Computed values

In experiments on Rh2MnSn (Fm-3m), the volume is 15.27 Å³/atom (diffraction). We ran r2SCAN+D4 on full-Heusler Rh2MnSn and found that its volume is 15.1 Å³/atom. When Ba3Dy2P4S16 (Pbcn) is measured, the volume is 24.72 Å³/atom (293 K, diffraction). When Ba3Dy2P4S16 (Pbcn) is calculated with PBEsol, the volume is 24.1 Å³/atom. When β-HfB2O5 is calculated with vdW-DF-cx, the volume is 8.5 Å³/atom. Experimentally, LuIr2 (Fd-3m) has a volume of 17.18 Å³/atom (diffraction). When LuIr2 (Fd-3m) is calculated with r2SCANh, the volume is 17.2 Å³/atom. In experiments on Sb2S3 (Pnma), the volume is 24.38 Å³/atom (293 K, diffraction). When stibnite (Sb2S3) is calculated with PET-OMATPES (a learned potential that was trained on r2SCAN), at its own relaxed structure and not DFT's, the volume is 25.8 Å³/atom. In the lab, CsLaP4O12 (P21) shows a volume of 16.23 Å³/atom (293 K, diffraction). When CsLaP4O12 (P21) is calculated with BLYP, the volume is 17.5 Å³/atom. When layered LiVO2 is calculated with optB86b-vdW, the volume is 8.6 Å³/atom. In the lab, CuF2 (P21/c) shows a volume of 11.57 Å³/atom (diffraction). When monoclinic CuF2 is calculated with rev-vdW-DF2, the volume is 11.8 Å³/atom.